Simulation summary

ThRh3Ga2 [No. 191]; r²SCAN+rVV10; volume 17 Å³ per atom
CrSeBr (chromium selenide bromide) [No. 109]; r²SCAN+rVV10, averaged at 300 K; mean hole mass 3.82 mₑ
BiGeAsO6 [No. 149]; DD-r²SCANH with spin-orbit coupling; excess of the least direct gap over the band gap by DD-r2SCANH 0.00 eV
Cr2Ti2CN3 [Imm2]; r²SCAN; volume 9 Å³ per atom
laitakarite (Bi4Se3) [R-3m]; vdW-DF-cx; volume 30 Å³ per atom; vs measured: volume = 30.08 Å³/atom (diffraction)
CuCoMn2O6 [No. 1]; r²SCAN+U; formation energy -1.5 eV per atom
TiCu4Ag [No. 216]; linear response in PBEsol; electron-phonon coupling λ 0.65
Ce2IrN3 [Immm]; r²SCAN (remark: the magnetic order is undecided); magnetic moment 0.1 μB per atom
Zn3NbN4 [No. 215]; PBEsol, at 300 K with vibrations; volume at 300 K with vibrations by PBEsol 12.28 Å³ per atom
NaPtB [No. 55]; r²SCAN, from the optical spectrum; plasma energy of the free electrons 4.30 eV
Cs2TeS2 [No. 36]; r²SCAN+rVV10; lowest optical vibration at Γ 34 cm⁻¹; highest vibration at Γ, with the longitudinal shift 346 cm⁻¹; mean frequency of the polar vibrations 73 cm⁻¹
YAgS2 [No. 109]; r²SCAN, of the electrons alone; refractive index 2.616; birefringence 0.127